GFN1-xTB (tight binding) gives Ga5AlP2As4 (R3) (at 4 GPa) an average volume per atom of 21.8 Å^3/atom.
SevenNet-0 (machine-learned potential) gives orthorhombic InS (sheared by +3% between the [100] and [001] axes) (remark: doubtful: it relaxed to a cell whose proportions differ from the given one's by over 8%) a min. optical phonon freq. at Γ (imag. as negative) of 27.70 cm⁻¹.
DFT (PBEsol) predicts that RuWO5 (P4/nmm) has a mass density of 4.173 g cm⁻³, a mean nearest-neighbour (NN) spacing of 1.810 Å, a lattice parameter along the a axis of 5.171 Å and a lattice constant c of 10.86 Å.
DFT (PBEsol) predicts that ordered Hf0.25Zr0.75Se2 (Amm2) (remark: doubtful: the gap is so narrow that the bands may be inverted) has an average electron effective mass of 0.52 m_0.
DFT-LDA gives Mo2C (Pbcn) (+0.5% biaxial strain in the (001) plane) an average volume per atom of 12.1 Å^3/atom.
DFT (PBE) predicts that NbN (P6_3/mmc) (fixed HfN cell) (remark: without LO-TO splitting) has a top zone-centre optical mode of 603 cm⁻¹.
MACE-MPA-0 (machine-learned potential) predicts that CdZnTe2 (P-4m2) (-0.5% uniaxial strain along [100]) has an average volume per atom of 33.1 Å^3/atom.
DFT (PBEsol) predicts that MgZn6O7 (R3m) has a lattice parameter along the a axis of 3.222 Å, a lattice constant c of 55.09 Å, a mass density of 5.317 g cm⁻³ and a mean nearest-neighbour (NN) spacing of 1.969 Å.
r²SCAN+D3(BJ) predicts that a sheet of LiGaSSe (remark: doubtful: the cell's symmetry or starting geometry may have kept it from a lower structure) has a WF of 6.68 eV.
DFT (PBEsol) predicts that LaB6 (Pm-3m) (fixed CaB6 cell) has an electronic density of states near the Fermi level (within about 0.2 eV) of 0.128 states/eV per atom, an isotropic shear modulus μ (Hill approximation) of 135.1 GPa, a Young's modulus E in the Hill approximation of 325.1 GPa, a c11 of 492.4 GPa, a c12 of 27.68 GPa and a c44 of 92.43 GPa. In experiments on unstrained LaB6 (Pm-3m), the Young's modulus is 400 GPa, the C11 is 474 GPa (single crystal, 200 K, ultrasonic), the C12 is 18 GPa (single crystal, 200 K, ultrasonic) and the C44 is 84 GPa (single crystal, 200 K, ultrasonic).
MACE-MPA-0 (machine-learned potential) predicts that NaGa4 (I4/mmm) has a min. optical phonon freq. at Γ (imag. as negative) of 36.52 cm⁻¹.
PET-OMat-S (machine-learned potential) gives ScCuSTe (Pmm2) ([001] axis strained by -3%, remaining dimensions unchanged) (remark: without LO-TO splitting) a top zone-centre optical mode of 385 cm⁻¹.
r²SCAN+rVV10 predicts that PbZnSSe (P3m1) has a harmonic average of the effective mass of holes over crystal directions of 0.274 m_0.
DFT (PBEsol) gives Mn2HgTe3 (I-4m2) (spins alternating (110) planes) a net magnetization of 0.00 μB/atom.
r2SCAN meta-GGA predicts that YInAl2O6 (P-3m1) (fixed ScInAl2O6 cell) has an average electron effective mass of 0.46 m_0.
r²SCAN+D3(BJ) predicts that Au ([001] axis strained by +1.6%, remaining dimensions unchanged) has an electronic density of states near the Fermi level (within about 0.2 eV) of 0.271 states/eV per atom, a mean Fermi velocity ⟨vF⟩ of 14.27 10⁵ m/s, an E_strained − E_unstrained of 2.307 meV atom⁻¹ and a uniaxial stress (tension positive) of 2.754 GPa.
PET-OMat-S (machine-learned potential) gives δ-MoN (P6_3mc) an average volume per atom of 10.1 Å^3/atom. Experimentally, it has a volume of 10.01 Å³/atom (diffraction).
HSE03 gives CdTe (Fm-3m) (fixed SnTe cell) a calculated bandgap energy of 0.00 eV. Experimentally, unstrained CdTe (sphalerite, F-43m) has a band gap of 1.5 eV (at Γ).
PBE+D3(BJ) predicts that MoReSe4 (P-6m2) has an average volume per atom of 19.4 Å^3/atom.
DFT-LDA predicts that HfWO5 (Pmn2_1) (-1% biaxial strain parallel to (010)) has an E_strained − E_unstrained of 4.249 meV atom⁻¹ and an average of the two in-plane principal stresses (tension taken as positive) of -4.691 GPa.
DFT (PBEsol) predicts that Al2NP (R3m) (biaxially strained by +2.4% in the (0001) plane, cell otherwise fixed) has an average of the two in-plane principal stresses (tension taken as positive) of 5.383 GPa.
r2SCAN meta-GGA gives briartite (Cu2FeGeS4) a highest spin moment of any atom of 3.244 μB. When it is measured, the ordered moment is 3.5 μB (for Fe, 4.2 K, powder neutron diffraction).
PET-OMAD-S+D3(BJ) (machine-learned potential) predicts that Al3SbAs2 (P3m1) has an isotropic shear modulus μ (Hill approximation) of 32.18 GPa, a Young's modulus E in the Hill approximation of 82.71 GPa, a c11 of 111.0 GPa, a c12 of 41.46 GPa, a c13 of 36.76 GPa and a c33 of 125.5 GPa.
CHGNet 0.3.0+D3(BJ) (machine-learned potential) predicts that Ba5P4 (Pnma) ([001] axis strained by +1.6%, remaining dimensions unchanged) (remark: doubtful) has an E_strained − E_unstrained of 0.898 meV atom⁻¹ and a uniaxial stress (tension positive) of 0.547 GPa.